Crystal	Space group	System	Theory	Remark	ΔE_f [eV/atom]	experiment
Hf3SnS8	P2/m	-	WC	doubtful: it includes the strain energy of another functional's geometry	-1.38	-
RuNi3Si8	Cmmm	-	PET-OMat-S (machine-learned potential)	-	-0.35	-
alpha-gallia	R-3c	-	WC	doubtful: it includes the strain energy of another functional's geometry	-1.91	Ga2O3 (β, monoclinic, C2/m): formation enthalpy = -1089.1 kJ/mol
3R-TaS2	R3m	started as R3m (form 1)	PBE+D3(BJ)	-	-1.17	TaS2 (P63/mmc): formation enthalpy = -354 kJ/mol (powder, Kubaschewski's thermochemical tables)
ordered Sc0.75Al0.25N	Pm-3m	-	RPBE	-	-1.43	-
YIn2N3	P-3m1	-	PET-OMat-S (machine-learned potential)	-	-0.43	-
Rb2CoF5	C2/m	-	PBE+U	-	-2.70	-
YTaP2Cl2	P-6m2	-	SCAN	doubtful: it includes the strain energy of another functional's geometry	-0.37	-